First-principles data

## Y2SiMoO8 [I-4], on the lattice of Y2GeMoO8
r2SCAN results
calculated band gap: 2.59 eV

## TaZn [P4/mmm]
WC results
volume: 15.3 Å³ per atom

## tetragonal Ti2AlSi [P4/mmm]
HSE06 results
bulk modulus: 140 GPa

## trigonal Zr3SSe5 [P3m1], +1% biaxial strain in the (0001) plane
DSH results
calculated band gap: 1.22 eV

## MgZnSe2 [P-4m2], at 2 GPa
SCAN+rVV10 results
calculated band gap: 2.52 eV

## Mg2HgZnS4 [P-4m2]
BEEF-vdW results
hole mass (harmonic mean over directions): 0.557 m_e
shear modulus (Hill average): 20.25 GPa
Young's modulus (Hill average): 54.13 GPa
elastic constant C11: 90.56 GPa
elastic constant C12: 28.68 GPa

## orthorhombic KNa2H3 [Immm]
LDA results
volume: 15.9 Å³ per atom

## rhombohedral Na7SbO6 [R3]
HSE06 results
calculated band gap: 3.55 eV

## rhombohedral K2YTlI6 [R3]
r2SCAN results
volume: 47.5 Å³ per atom

## tetragonal Sr3Al2Se6 [I4/mmm]
PBEsol results
energy of formation: -1.40 eV per atom

## LaSc2Ga3 [P4/mmm], +0.8% biaxial strain in the (001) plane
r2SCAN results
volume: 21.3 Å³ per atom

## monoclinic Sc2InGa3N6 [Pm]
GW (G0W0 from HSE06) results
calculated band gap: 1.65 eV

## tetragonal Ag2InAlTe4 [I-4]
OFR2 results
remark: doubtful: it includes the strain energy of another functional's geometry
energy of formation: -0.34 eV per atom

## tetragonal LaAg2Al2 [I4/mmm]
r2SCAN results
lattice constant a: 4.534 Å
lattice constant c: 10.46 Å
density: 6.308 g/cm³
mean distance to the nearest neighbour: 2.769 Å
shortest distance from Ag to its first shell of neighbours: 2.630 Å
longest distance from Ag to its first shell of neighbours: 2.630 Å

## hexagonal diamond Si [P63/mmc], +1% biaxial strain in the (11-20) plane
HSE06 results
calculated band gap: 0.89 eV
experiment: unstrained Si (4-layer polytype, P63/mmc): band gap 1.2 eV (optical transmission)

## tetragonal Zr3Au2Cd [P4/mmm]
r2SCAN+rVV10+SOC results
volume: 19.8 Å³ per atom